Calculated properties

- Y2Ni4GaSi3 in P-4m2, tetragonal: r2SCAN meta-GGA average volume per atom 15.0 A^3/atom
- TiFeIrAl in F-43m, cubic: r2SCAN meta-GGA average volume per atom 13.1 A^3/atom
- Au5As in P4/mmm: r2SCAN meta-GGA average volume per atom 17.9 A^3/atom
- Gd3UO4Cl4 in Pmm2, orthorhombic: r2SCAN+U average volume per atom 17.9 A^3/atom
- Ba2OsOF6 in Cc, monoclinic: r2SCAN meta-GGA average volume per atom 15.7 A^3/atom
- Sr3HfTi2O9 in P-3m1, trigonal: r2SCAN meta-GGA average volume per atom 12.6 A^3/atom
- BaCu4TiO(PO4)4 in P4/nmm, tetragonal: r2SCAN meta-GGA average volume per atom 12.3 A^3/atom; vs expt.: BaCu4TiO(PO4)4 (P4212): volume = 12.16 Å³/atom (294 K, diffraction)
- LiPa3U3S8 in R-3m, rhombohedral: r2SCAN meta-GGA average volume per atom 22.7 A^3/atom
- Sc3Ni3Ga in Cmcm, orthorhombic: r2SCAN meta-GGA average volume per atom 16.0 A^3/atom
- Tl3CePu2Te6 in C2/m, monoclinic: r2SCAN+rVV10 average volume per atom 35.9 A^3/atom
- LiAgPuO4 in Imma: r2SCAN meta-GGA average volume per atom 13.6 A^3/atom
- TlCo2SnCl8 in R-3, rhombohedral: r2SCAN+U+rVV10 average volume per atom 25.5 A^3/atom
- Zn4MnTe5 in Cm: r2SCAN+rVV10 average volume per atom 28.7 A^3/atom
- NaLi2HfF8 in I-4, tetragonal: r2SCAN meta-GGA average volume per atom 11.4 A^3/atom
- Ra3SrS4 in Cmmm, orthorhombic: r2SCAN+rVV10 average volume per atom 33.6 A^3/atom
- NiP5O14 in P21/c: r2SCAN+U average volume per atom 12.6 A^3/atom
- BaSrMgAsP in Cmc21, orthorhombic: r2SCAN+rVV10 average volume per atom 29.3 A^3/atom
- Ba2SbTeSe5 in Cmc21: r2SCAN+rVV10 average volume per atom 31.3 A^3/atom
- BaAg2Au2 in I4/mmm: r2SCAN meta-GGA average volume per atom 24.2 A^3/atom
- BaSr10Ca6 in P-31m, trigonal: r2SCAN meta-GGA average volume per atom 53.4 A^3/atom
- ZrSnPo in P4/nmm, tetragonal: r2SCAN+rVV10 average volume per atom 25.5 A^3/atom
- alpha-magnesium metal: r2SCAN meta-GGA average volume per atom 22.6 A^3/atom; vs expt.: volume = 23.24 Å³/atom (diffraction)
- Ru2FeAl in P4/mmm, tetragonal: r2SCAN meta-GGA average volume per atom 13.0 A^3/atom
- Sc3P2Te in P-3m1, trigonal: r2SCAN meta-GGA average volume per atom 20.8 A^3/atom
- Ra2NiTaO6 in Fm-3m: r2SCAN+U average volume per atom 13.8 A^3/atom
- C14H14OSe in P-1: r2SCAN+rVV10 average volume per atom 9.6 A^3/atom
- Ba2GaBiAs in P21/m: r2SCAN+rVV10 average volume per atom 35.6 A^3/atom
- Ca3Ni4Sn2 in C2/m, monoclinic: r2SCAN meta-GGA average volume per atom 20.3 A^3/atom
- Cr2Pt6B in Fm-3m, cubic: r2SCAN meta-GGA average volume per atom 14.5 A^3/atom
- Y2CrPt3Si4 in P-4m2, tetragonal: r2SCAN meta-GGA average volume per atom 17.1 A^3/atom
- CaCu4Ga8 in I4/mmm, tetragonal: r2SCAN meta-GGA average volume per atom 15.3 A^3/atom
- Eu2H5 in I41/amd, tetragonal: r2SCAN meta-GGA average volume per atom 11.6 A^3/atom